First-principles data

AlPSSe3 in P1 by r2SCAN (remark: doubtful) -> mh* (harmonic average over directions) 0.880 mₑ
Ru4Zn2AlGe in P4/mmm by SevenNet-l3i5 (machine-learned potential) -> shear modulus (VRH average) 51.69 GPa, Hill Young's modulus EH 141.8 GPa, C11 260.2 GPa, C12 142.3 GPa, C13 156.5 GPa, C33 230.0 GPa
Mg2HfO4 in Imma by r2SCAN -> lowest zone-center optical phonon frequency (negative if imaginary) 80.65 1/cm, average ε∞ 3.357, mean long-wavelength refractive index 1.832
Ge2TeSe4S2 in C2, -1% axial strain in the [010] direction by HSE06 (remark: doubtful) -> calculated lowest direct bandgap 1.147 eV
InGaO3 in Pcca, cell parameters taken from BiGaO3 by r2SCAN -> calculated energy gap 1.28 eV; vs measured: unstrained InGaO3 (β-Ga2O3 type, C2/m): band gap 3.3 eV (approximate)
Y2ZnGe3 in P-6m2 by PET-OMAD-S (machine-learned potential) (remark: without LO-TO splitting) -> highest Γ-point phonon frequency 258 1/cm
ordered Ba0.5Sr0.5SnN2 in I-4 by PBEsol (remark: doubtful) -> ε(0) 17.2
Pb2MgSSe2 in Imm2, +1.5% uniaxial strain along [100], other dimensions held by r2SCAN -> calculated energy gap 0.95 eV
MoIn2SbO8 in Cmmm by M06-SX (remark: not the ground state) -> calculated energy gap 2.57 eV
Rb2NaAuO in P4/mmm by MACE-MPA-0 (machine-learned potential) -> bulk modulus 19 GPa
akimotoite (MgSiO3) in R-3, -1.5% uniaxial strain along [1-100] by r2SCAN -> cell volume per atom 8.7 Å^3/atom; vs measured: unstrained MgSiO3 (R-3): volume 8.75 Å³/atom (diffraction)
InGaAlP2As in Cm by HSE06 (remark: doubtful: it includes the strain energy of another functional's geometry) -> mixing energy relative to Ga2AlP2As and In2AlP2As in the Cm structure 8.510 meV atom⁻¹